[optB88-vdW] monoclinic benzene (C6H6), -1.5% (001) biaxial strain (remark: doubtful): hole mass (harmonic mean over directions) = 2.612 m_e
[r2SCAN+rVV10] BaAuZn2Si (I4mm): density of states within about 0.2 eV of the Fermi level = 0.347 states/eV per atom
[r2SCAN] Pt2NbGe2 (I4/mmm): volume = 16.6 Å³/atom
[rVV10] orthorhombic TaSe2 (#42), -1% (010) biaxial strain: volume = 22.7 Å³/atom; vs measured: unstrained TaSe2 (P63/mmc): volume = 21.58 Å³/atom (diffraction)
[SevenNet-l3i5 (machine-learned potential)] hexagonal ZnNi6Zr (#187): energy of formation = -0.29 eV/atom
[r2SCAN] TiPt7 (I4/mmm): volume = 15.2 Å³/atom
[HSE06] Sc6PtS2 (P-62m): density of states within about 0.2 eV of the Fermi level = 0.725 states/eV per atom
[r2SCAN] rhombohedral BeCd6S3Te4 (#160), external pressure of 4 GPa: calculated smallest direct gap = 0.551 eV
[HSE06] monoclinic SnZrSc6O2 (#8): energy of formation = -1.37 eV/atom
[PBEsol] CoNiCu6 (P4/mmm): net moment = 0.18 μB/atom
[LDA] trigonal Sn6Pd5Au (#164): energy of formation = -0.52 eV/atom
[r2SCAN] orthorhombic Ti2Zr3Si3 (#63), +0.5% (100) biaxial strain: lattice constant a = 3.771 Å, lattice constant b = 11.35 Å, lattice constant c = 13.45 Å, density = 5.234 g/cm³, mean distance to the nearest neighbour = 2.605 Å, shortest distance from Zr to its first shell of neighbours = 2.791 Å
[PET-OMAD-S (machine-learned potential)] tetragonal HgRbCsTe (#129): energy relative to the F-43m order = -9.269 meV/atom
[HSE06+BSE] cubic CaNaP (#216): median energy of the optical transitions = 4.125 eV
[r2SCAN+D3(BJ)] triclinic C8H24Cl2AgN4O8 (#2): energy of formation = -0.20 eV/atom
[HSE06+D3(BJ)] monoclinic ordered InSe0.25S0.75 (#8): calculated smallest direct gap = 1.406 eV
[rev-vdW-DF2] monoclinic SO3 (#14), +3% biaxial strain parallel to (001), zero out-of-plane strain: onset of strong absorption (10 per μm) = 5.873 eV, reflectance at 589 nm = 7.528 %, refractive index at 589 nm = 1.756, extinction coefficient at 589 nm = 0.000, refractive index at 193 nm = 2.418, extinction coefficient at 193 nm = 0.398
[HSE06] Ba2Y2O5 (P21/c) (remark: doubtful: the cell's symmetry or starting geometry may have kept it from a lower structure): onset of strong absorption (10 per μm) = 5.855 eV, reflectance at 589 nm = 7.339 %, refractive index at 589 nm = 1.743, refractive index at 193 nm = 2.299, extinction coefficient at 193 nm = 0.389
[PBEsol] orthorhombic InSb (#63), shear strain of +4.5% between the [010] and [100] directions: calculated band gap = 0.00 eV; vs measured: unstrained InSb (sphalerite, F-43m): band gap = 0.18 eV (at Γ)
[SevenNet-0 (machine-learned potential)] tetragonal VNaCsF2Br4 (#119): lowest optical phonon at the zone centre (negative if imaginary) = -73.83 cm⁻¹
[PBEsol] orthorhombic Pd4V3Ta (#25): volume = 14.4 Å³/atom
[TASK] hexagonal PdTe, shear strain of +1.12% between the [1-100] and [0001] directions: calculated band gap = 0.00 eV; vs measured: unstrained PdTe (NiAs type, P63/mmc): band gap = 0 eV (a metal, no gap)
[r2SCAN] tetragonal Cu8Pd (#139), under uniaxial strain of -1.2% in the [001] direction: lattice constant a = 7.721 Å, lattice constant c = 3.589 Å, density = 9.543 g/cm³, mean distance to the nearest neighbour = 2.515 Å, shortest distance from Pd to its first shell of neighbours = 2.588 Å, longest distance from Pd to its first shell of neighbours = 2.600 Å
[LDA] rhombohedral MoHf4 (#166): density of states within about 0.2 eV of the Fermi level = 0.884 states/eV per atom
[PBEsol] trigonal IrRbPO6 (#149): density of states within about 0.2 eV of the Fermi level = 0.530 states/eV per atom, spin polarisation near the Fermi level = 22.31 %, largest spin moment on one atom = 0.568 μB
[PBEsol] Cd4SSe2Te (P-4m2), +1% uniaxial strain along [001], other dimensions held: hole mass (harmonic mean over directions) = 0.135 m_e, energy relative to the unstrained cell = 0.326 meV/atom, uniaxial stress, positive in tension = 0.606 GPa
[LDA] delafossite InCuO2 (#166): lowest optical phonon at the zone centre (negative if imaginary) = 117.8 cm⁻¹
[HSE06] α-NiMoO4 (C2/m), +1.6% biaxial strain in the (100) plane: calculated band gap = 4.20 eV; vs measured: unstrained NiMoO4 (C2/m): optical gap = 2.81 eV (powder, UV-Vis diffuse reflectance)
[PBEsol] monoclinic RuHf2Ge (#11): energy of formation = -0.62 eV/atom
[LDA] PbGe2Cl6 (C2/m), -2% uniaxial strain along [100]: calculated band gap = 2.52 eV
[PBEsol] orthorhombic TaGaO4 (#65): static permittivity = 43.5
[HSE06+D3(BJ)] ordered GaTe0.25Se0.25S0.5, isolated sheet: calculated smallest direct gap = 2.414 eV